First-principles data

Task: estimate the DFT-PBEsol result for rock-salt sodium bromide (space group #225).
Answer: calculated direct gap E$_g$,dir 4.077 eV
Experimentally, it has a band gap of 7.5 eV (NaCl structure).

Task: estimate the MACE-MPA-0+D3(BJ) (machine-learned potential) result for MoSSe (space group #186).
Answer: K$_0$ 71 GPa

Q: What does DFT-PBEsol give for wurtzite gallium monoarsenide (space group #186)?
A: The C33 is 155.1 GPa, the C44 is 34.56 GPa, the isotropic Poisson ratio (VRH) is 0.245, the calculated Vickers hardness (empirical relation) is 6.459 GPa, the longitudinal sound speed in the polycrystalline material is 4.891 km s⁻¹ and the aggregate shear-wave velocity V$_S$ is 2.841 km s⁻¹.
Experiment gives GaAs (F-43m) a microindentation hardness of 7.5 GPa, a longitudinal speed of sound of 5.12 km/s and a transverse speed of sound of 3.35 km/s (single crystal, 300 K, piezoelectrically active shear mode). Experiment gives GaAs (sphalerite, F-43m) a Poisson's ratio of 0.29.

Q: What does DFT (r2SCAN) give for GaP (gallium monophosphide) (space group #216) (with the lattice vectors of GaAs)?
A: The K$_0$ is 49 GPa.
Experiment gives unstrained GaP (F-43m) a bulk modulus of 88.7 GPa.

Task: estimate the DFT (r2SCAN) result for TiMoN$_2$ (space group #174) (biaxial ε$_∥$ = -0.8%, (0001) plane).
Answer: lattice parameter a 5.037 Å, unit-cell parameter c 5.689 Å, crystallographic density D$_x$ 6.848 g/cm³, mean nearest-neighbour (NN) spacing 1.998 Å, smallest first-neighbour distance of titanium 1.939 Å and distance from Ti to its farthest first-shell neighbor 2.121 Å

Q: What does PET-MAD-S 1.6 (machine-learned potential) give for RbNa5S6 (space group Amm2)?
A: The average volume per atom is 24.5 Å³/atom.

Task: estimate the PBE+D3(BJ) result for InAlAsP (space group Pmm2).
Answer: E$_f$ -0.34 eV per atom

Task: estimate the DFT (LDA) result for CrPb2O5 (space group C2/m) (+1.6% uniaxial strain along [100], other dimensions held).
Answer: energy relative to the unstrained structure 1.268 meV atom⁻¹ and uniaxial stress σ (positive in tension) 1.597 GPa

Task: estimate the DFT-PBEsol result for InGaAlSb$_3$ (space group #44) (uniaxial ε_[001] = +1%, ε$_⊥$ = 0).
Answer: energy relative to the unstrained structure 0.690 meV atom⁻¹ and uniaxial stress σ (positive in tension) 0.717 GPa

Q: What does DFT-PBEsol give for WZ aluminium arsenide (biaxial ε$_∥$ = -1.5%, (0001) plane) (remark: without LO-TO splitting)?
A: The highest-frequency Γ mode without LO–TO splitting is 364 cm^-1.
Experimentally, unstrained AlAs (zinc blende, F-43m) has a highest zone-centre phonon of 363 cm⁻¹ (Raman).

Q: What does DFT-PBE give for L12 TiCo3 (space group Pm-3m)?
A: The average volume per atom is 11.7 Å³/atom.
Experimentally, TiCo3 (Pm-3m) has a volume of 11.38 Å³/atom (diffraction).

Task: estimate the AM05 result for NiHfO$_3$ (space group #148) (with the lattice vectors of NiTiO$_3$).
Answer: magnetization M 0.40 μB per atom

Task: estimate the DFT (r2SCAN) result for HgZnSSe (space group #25).
Answer: K$_0$ 62 GPa

Task: estimate the mBJ result for Cs4SnS4 (space group P-43m) (+2.4% biaxial strain in the (001) plane).
Answer: calculated direct gap E$_g$,dir 3.419 eV

Q: What does PET-OMat-S (machine-learned potential) give for w-BN (space group P63mc) (-2.25% biaxial strain in the (0001) plane)?
A: The energy relative to the unstrained structure is 21.61 meV atom⁻¹ and the half-trace of the in-plane stress tensor (compression negative) is -26.64 GPa.

Q: What does DFT (r2SCAN) give for Cu$_2$AuAl (space group #225) (pressure: 7.5 GPa)?
A: The average volume per atom is 13.1 Å³/atom.